MnAlSi (I4mm) by rVV10 (remark: without LO-TO splitting) => highest Γ-point phonon frequency 483 cm^-1
Zr2TaNbNi4Ge8 (I4mm) by PET-OMat-S (machine-learned potential) => average volume per atom 15.7 Å3/atom
KCrO2 (P63/mmc) by HSE06 (remark: not the ground state) => a-axis lattice constant 3.052 Å, c-axis lattice parameter 11.88 Å, volumetric mass density 4.264 g cm⁻³, average distance from each atom to its closest neighbor 2.182 Å, shortest interatomic distance 2.029 Å
hexagonal MoNbTa2Se8 (No. 187), neutral Se-site vacancy (V_Se) (site 2 of 4), 36-atom cell by r2SCAN+rVV10 => average outward movement of the atoms coordinating the defect site 0.473 Å, largest displacement of a host atom 1.614 Å
orthorhombic CuCa2O3 (No. 71) by vdW-DF3-opt1 => N(E) within ~0.4 eV of EF 0.130 states/eV per atom
orthorhombic ordered Sr0.5Ca0.5Ga (010) (No. 38), 8.5 Å film by PET-OMat-S (machine-learned potential) => E_surf 0.55 J/m²
tetragonal ordered AlTe0.5S0.5 (No. 123) by PBEsol => average volume per atom 21.0 Å3/atom
monoclinic GaAgCa2N (001) (No. 11), 22.1 Å film by PBEsol => N(E) within ~0.2 eV of EF 0.346 states/eV per atom
monoclinic ordered Hf0.5Zr0.5SnS4 (No. 10) by r2SCAN+D3(BJ) => theoretical largest spacing between adjacent energy levels near the Fermi level 0.301 eV, theoretical energy gap between occupied and unoccupied states 0.301 eV
tetragonal Pt8Co (100) (No. 139), 16.5 Å film by PBEsol => theoretical Eg 0.00 eV
trigonal SnAgCsCl6 (11-20) (No. 149), 6.8 Å film by HSEsol => theoretical lowest direct bandgap 2.849 eV
orthorhombic Mg2SiO4 (No. 70) by r2SCAN+D3(BJ) => average volume per atom 10.3 Å3/atom [measured: Mg2SiO4 (Pnma): volume 10.37 Å³/atom (diffraction)]
Zn5Pd6Y, (010) thin film, about 12 Å thick ({110} on the underlying tetragonal axes) by HSE06 => N(E) within ~0.2 eV of EF 0.308 states/eV per atom
ScGe (Pnma), (001) surface, 10.8 Å film by HSE06 => theoretical Eg 0.00 eV
cubic Al2Y6N (No. 225) by r2SCAN => N(E) within ~0.4 eV of EF 0.752 states/eV per atom
ZrI2, ultrathin sheet by r2SCAN => ionization energy 4.25 eV
cubic WO2 (No. 225) by HSE06 => N(E) within ~0.4 eV of EF 1.107 states/eV per atom
hexagonal MnS2 (No. 186), ultrathin sheet, 2 layers by HSE06 => largest single-site spin moment (m_max) 3.349 μ_B
Sc2S2BrI (Pmm2), sheet, 2 layers by HSE06+D3 (remark: doubtful) => electron band mass 0.91 m_e
HgZnTe2 (I-42d), (110) surface, 8.9 Å film by MS-B86bl (remark: doubtful: it includes the strain energy of another functional's geometry) => E_surf 0.13 J/m²
monoclinic ZnCd5S3Te3 (No. 8), Ga substituting for Cd (Ga_Cd) (site 2 of 5), 1 in 15 by LDA (remark: doubtful) => substitution energy 0.72 eV
Fe4Pd4Ni5, (100) film, about 9 Å thick (on the ordered crystal's own axes) by HSE06 => largest single-site spin moment (m_max) 3.558 μ_B
Ir3Ti4, (10-10) thin film, about 13 Å thick, with Hf for the outermost Ti by HSE06 => N(E) within ~0.2 eV of EF 0.416 states/eV per atom
CoPd (P3m1) by BEEF-vdW (remark: doubtful) => total spin magnetic moment of the cell 26.18 μ_B